| Crystal | Space group | System | Theory | Calculated minimum vertical band gap [eV] | measured |
|---|---|---|---|---|---|
| Sn2SeS3 | R-3m | - | HSE06@PBE | 1.516 | - |
| boron nitride (BN) | - | two-dimensional crystal, +2.25% in-plane biaxial strain | HSEsol | 5.879 | - |
| CsInI2 | P-3m1 | - | GGA-PBEsol | 2.184 | - |
| InGaN2 | Pmn21 | - | r²SCAN | 0.965 | In0.5Ga0.5N (alloy, wurtzite, P63mc): band gap = 1.75 eV (film, 295 K, optical absorption) |